Calculated properties

At the LDA level, Co$_{2}$GaY$_{3}$ (P4/mmm) ((001) biaxial strain, ε = -0.75%) shows a density of states within about 0.2 eV of the Fermi level of 0.670 states/eV per atom, a spin polarisation near the Fermi level of 3.96 % and a largest spin moment on one atom of 0.548 μB.
At the r2SCAN-L level, CaGaZn$_{3}$ (I4mm) shows a density of states within about 0.2 eV of the Fermi level of 0.392 states/eV per atom.
According to HSE06, rock salt CNb (+3.6% shear deformation between [110] and [001]) has a density of states within about 0.2 eV of the Fermi level of 0.287 states/eV per atom, a mean Fermi velocity of 10.13 10⁵ m/s, an energy relative to the unstrained cell of 9.399 meV/atom and a shear stress of 7.045 GPa.
According to r²SCAN, GaMg$_{2}$Si (Amm2) (-1.5% uniaxial strain parallel to [100]) has a density of states within about 0.2 eV of the Fermi level of 0.165 states/eV per atom, a mean Fermi velocity of 9.944 10⁵ m/s, an energy relative to the unstrained cell of 1.722 meV/atom and a uniaxial stress, positive in tension of -1.977 GPa.
At the PBEsol level, Ni$_{2}$W (Immm) ((001) biaxial strain, ε = -1%) shows a density of states within about 0.2 eV of the Fermi level of 0.593 states/eV per atom, a mean Fermi velocity of 4.138 10⁵ m/s, an energy relative to the unstrained cell of 3.912 meV/atom and a mean in-plane stress, positive in tension of -5.331 GPa.
At the HSE12 level, CMoNTi (P$\bar{3}$m1) shows a density of states within about 0.2 eV of the Fermi level of 0.370 states/eV per atom.
At the LDA level, BCo$_{2}$ (I4/mcm) shows a density of states within about 0.2 eV of the Fermi level of 1.084 states/eV per atom, a spin polarisation near the Fermi level of -49.92 % and a largest spin moment on one atom of 0.880 μB. When it is measured, the ordered moment is 0.8 μB (tetragonal CuAl2-type, for Co).
According to r²SCAN, Pd$_{3}$ScZn$_{2}$ (P4/mmm) (fixed Mg$_{2}$ScPd$_{3}$ cell) has a density of states within about 0.2 eV of the Fermi level of 0.421 states/eV per atom, a Drude plasma energy (mean over directions) of 5.479 eV, a Drude plasma energy (in the basal plane) of 5.374 eV, a Drude plasma energy (along c) of 5.684 eV, a resistivity times mean free path, ρλ (mean over directions) of 11.58 10⁻¹⁶ Ω m² and a resistivity times mean free path, ρλ (in the basal plane) of 12.61 10⁻¹⁶ Ω m².
According to PBEsol, Sn5GeSi3C (Cm) (-4.5% biaxial strain in the (001) plane) has a density of states within about 0.2 eV of the Fermi level of 0.097 states/eV per atom, an energy relative to the unstrained cell of 37.34 meV/atom and a mean in-plane stress, positive in tension of -5.474 GPa.
According to r2SCAN+rVV10, Ti2SnS5Se (P3m1) has a density of states within about 0.2 eV of the Fermi level of 0.093 states/eV per atom.
According to PBEsol+SOC, CoGe$_{2}$IrLa (I$\bar{4}$m2) has a density of states within about 0.2 eV of the Fermi level of 0.556 states/eV per atom.
According to r²SCAN, Mg$_{2}$PtZn (P4/mmm) has a density of states within about 0.2 eV of the Fermi level of 0.285 states/eV per atom, a Drude plasma energy (mean over directions) of 7.743 eV, a Drude plasma energy (in the basal plane) of 7.835 eV, a Drude plasma energy (along c) of 7.554 eV, a resistivity times mean free path, ρλ (mean over directions) of 9.459 10⁻¹⁶ Ω m² and a resistivity times mean free path, ρλ (in the basal plane) of 9.309 10⁻¹⁶ Ω m².
According to PBEsol, GaPt$_{2}$SrTi (I$\bar{4}$m2) (ε$_{biax}$ = -1.5% in the (001) plane, all other strains zero) has a density of states within about 0.2 eV of the Fermi level of 0.960 states/eV per atom, an energy relative to the unstrained cell of 6.358 meV/atom and a mean in-plane stress, positive in tension of -3.648 GPa.
According to r²SCAN, ordered PtIn$_{0.5}$Ga$_{0.5}$ (P4/mmm) has a density of states within about 0.2 eV of the Fermi level of 0.382 states/eV per atom, a Drude plasma energy (mean over directions) of 7.222 eV, a Drude plasma energy (in the basal plane) of 7.394 eV, a Drude plasma energy (along c) of 6.867 eV, a resistivity times mean free path, ρλ (mean over directions) of 9.218 10⁻¹⁶ Ω m² and a resistivity times mean free path, ρλ (in the basal plane) of 8.560 10⁻¹⁶ Ω m².
At the PBEsol level, BCuTi (P$\bar{3}$m1) (fixed TiAuB cell) shows a density of states within about 0.2 eV of the Fermi level of 0.578 states/eV per atom, a Drude plasma energy (mean over directions) of 2.269 eV, a Drude plasma energy (in the basal plane) of 2.347 eV, a Drude plasma energy (along c) of 2.103 eV, a resistivity times mean free path, ρλ (mean over directions) of 21.11 10⁻¹⁶ Ω m² and a resistivity times mean free path, ρλ (in the basal plane) of 19.32 10⁻¹⁶ Ω m².
At the TM level, AlBaMg (I4/mmm) shows a density of states within about 0.2 eV of the Fermi level of 0.679 states/eV per atom.
According to HSEsol, CoTiW$_{2}$ (Imm2) has a density of states within about 0.2 eV of the Fermi level of 0.450 states/eV per atom, a spin polarisation near the Fermi level of 8.10 % and a largest spin moment on one atom of 1.909 μB.
According to r2SCAN+SOC, MgSnTe$_{4}$Zn$_{2}$ (C2/m) (fixed CdSnZn$_{2}$Te$_{4}$ cell) has a density of states within about 0.2 eV of the Fermi level of 0.135 states/eV per atom.
At the mBEEF level, CdOSc$_{2}$ (R3m) (fixed MgSc$_{2}$O cell) shows a density of states within about 0.2 eV of the Fermi level of 0.653 states/eV per atom and a mean Fermi velocity of 2.948 10⁵ m/s.
According to r2SCAN+rVV10, Cu$_{2}$MgSi$_{2}$Sr (P$\bar{3}$m1) has a density of states within about 0.2 eV of the Fermi level of 0.384 states/eV per atom.
According to AM05, C$_{2}$NbW (Amm2) has a density of states within about 0.2 eV of the Fermi level of 0.619 states/eV per atom.
According to LDA, Zr2Al (I4/mcm) (+4.5% uniaxial strain along [100]) has a density of states within about 0.2 eV of the Fermi level of 1.238 states/eV per atom.
According to OFR2, Fe$_{6}$Ge$_{2}$Si (P$\bar{6}$2m) has a density of states within about 0.2 eV of the Fermi level of 0.501 states/eV per atom, a spin polarisation near the Fermi level of -52.24 % and a largest spin moment on one atom of 2.365 μB.
At the rMS-RPBEl level, L12 TaIr3 (Pm-3m) shows a density of states within about 0.2 eV of the Fermi level of 0.340 states/eV per atom and a mean Fermi velocity of 6.334 10⁵ m/s.
At the LDA level, 3R-NbS2 (R3m) (+1.5% shear strain between [11-20] and [0001]) shows a density of states within about 0.2 eV of the Fermi level of 0.940 states/eV per atom and a mean Fermi velocity of 2.291 10⁵ m/s.
At the r2SCAN+D3(BJ) level, LaPd4Zn (F-43m) shows a density of states within about 0.2 eV of the Fermi level of 0.381 states/eV per atom.
At the optB88-vdW level, InSbSn$_{2}$ (R3m) shows a density of states within about 0.2 eV of the Fermi level of 0.556 states/eV per atom and a mean Fermi velocity of 8.569 10⁵ m/s.
According to PBEsol, AlRu$_{2}$Sc$_{2}$ (Immm) ((001) biaxial strain, ε = +0.8%) has a density of states within about 0.2 eV of the Fermi level of 0.666 states/eV per atom, an energy relative to the unstrained cell of 1.764 meV/atom and a mean in-plane stress, positive in tension of 2.112 GPa.
At the PBEsol level, CaCuLa$_{2}$ (R$\bar{3}$m) shows a density of states within about 0.2 eV of the Fermi level of 1.324 states/eV per atom, a mean Fermi velocity of 1.961 10⁵ m/s, a shear modulus (Hill average) of 7.64 GPa, a Young's modulus (Hill average) of 20.72 GPa, an elastic constant C11 of 35.88 GPa and an elastic constant C12 of 16.05 GPa.
At the r2SCAN+rVV10 level, Fe$_{7}$Ga (I4/mmm) ((110) biaxial strain, ε = +3%) shows a density of states within about 0.2 eV of the Fermi level of 0.502 states/eV per atom, a spin polarisation near the Fermi level of -35.95 %, a largest spin moment on one atom of 2.758 μB, an energy relative to the unstrained cell of 8.683 meV/atom and a mean in-plane stress, positive in tension of 4.168 GPa.
According to rVV10, ordered W$_{0.75}$Mo$_{0.25}$C (Cmm2) has a density of states within about 0.2 eV of the Fermi level of 0.172 states/eV per atom.
At the LDA level, hexagonal GaMnPt shows a density of states within about 0.2 eV of the Fermi level of 0.692 states/eV per atom, a spin polarisation near the Fermi level of -35.02 % and a largest spin moment on one atom of 3.437 μB.